formula & space group & system & theory & remark & highest optical phonon frequency at Γ [1/cm] & experiment \\
\hline
CsAgO2 & Pmmm & - & SevenNet-l3i5+D3(BJ) (machine-learned potential) & without LO-TO splitting & 510 & - \\
RhK2CsCl6 & R-3 & at 6 gigapascals & SevenNet-0 (machine-learned potential) & without LO-TO splitting & 300 & - \\
Ga$_{2}$AlPAs$_{2}$ & #44 & - & PET-OMAD-S (machine-learned potential) & without LO-TO splitting & 407 & - \\
2H-SnS$_{2}$ & - & +1.6% biaxial strain in the (10-10) plane & CHGNet 0.3.0+D3(BJ) (machine-learned potential) & without LO-TO splitting & 265 & unstrained SnS2 (P-3m1): highest zone-centre phonon = 339 cm⁻¹ (single crystal, room-temperature far-infrared reflectivity) \\
Ag$_{2}$Cu$_{2}$TiS$_{4}$ & #121 & - & PET-MAD-S 1.6 (machine-learned potential) & without LO-TO splitting & 423 & - \\
YSi$_{2}$NbO$_{8}$ & #119 & - & PET-OMat-S (machine-learned potential) & without LO-TO splitting & 1018 & - \\
Ba2InAsO6 & Fm-3m & - & DFT (LDA) & without LO-TO splitting & 730 & - \\
CaAu$_{2}$In & #225 & - & DFT (r2SCAN) & without LO-TO splitting & 197 & - \\
MoS$_{2}$ & #166 & on the lattice of HfS2 & vdW-DF & doubtful; without LO-TO splitting & 297 & unstrained MoS2 (P63/mmc): highest zone-centre phonon = 470 cm⁻¹ (300 K, infrared reflectivity) \\
KCd$_{2}$BO$_{3}$BrCl & #146 & - & DFT-PBEsol & without LO-TO splitting & 1234 & - \\
TiMo$_{3}$S$_{5}$Te$_{3}$ & #156 & - & rVV10 & without LO-TO splitting & 410 & - \\
InAl3P3As & P3m1 & on the lattice of GaAl3P3As & r2SCAN+D3(BJ) & without LO-TO splitting & 496 & - \\
Ge$_{2}$BiSbSe$_{5}$ & #8 & - & DFT (r2SCAN) & without LO-TO splitting & 207 & - \\
ZrP$_{2}$O$_{6}$F$_{2}$ & #164 & +3% biaxial strain in the (0001) plane, other dimensions held & SevenNet-0+D3(BJ) (machine-learned potential) & without LO-TO splitting & 1048 & - \\
Zn4SeTe3 & R-3m & on the lattice of Sn4SeTe3 & DFT-PBEsol & without LO-TO splitting & 101 & - \\
Ba4Pb2BiAsSb2 & Pm & on the lattice of Ba4Hg2BiAsSb2 & DFT-PBEsol & without LO-TO splitting & 156 & - \\
ZrAuGa$_{2}$ & #123 & - & DFT (LDA) & without LO-TO splitting & 232 & - \\
Mg$_{2}$Zn$_{3}$Al & #166 & +0.8% biaxial strain in the (0001) plane & DFT (r2SCAN) & without LO-TO splitting & 355 & - \\
TiNbZn$_{2}$ & #123 & -1% uniaxial strain along [100] & HSE12 & without LO-TO splitting & 295 & - \\
AuCu$_{3}$ & #47 & - & PET-OMat-S (machine-learned potential) & without LO-TO splitting & 217 & - \\
CsAlSeS & #40 & +1% uniaxial strain along [001] & DFT-PBEsol & without LO-TO splitting & 493 & - \\
MgRh$_{3}$B & #221 & - & DFT-PBEsol & without LO-TO splitting & 602 & - \\
YCuSnSe$_{2}$S & #9 & - & DFT (r2SCAN) & without LO-TO splitting & 270 & - \\
PdAu2InSb & P3m1 & on the lattice of PdNi2InSb & hybrid DFT (HSE06) & without LO-TO splitting & 260 & - \\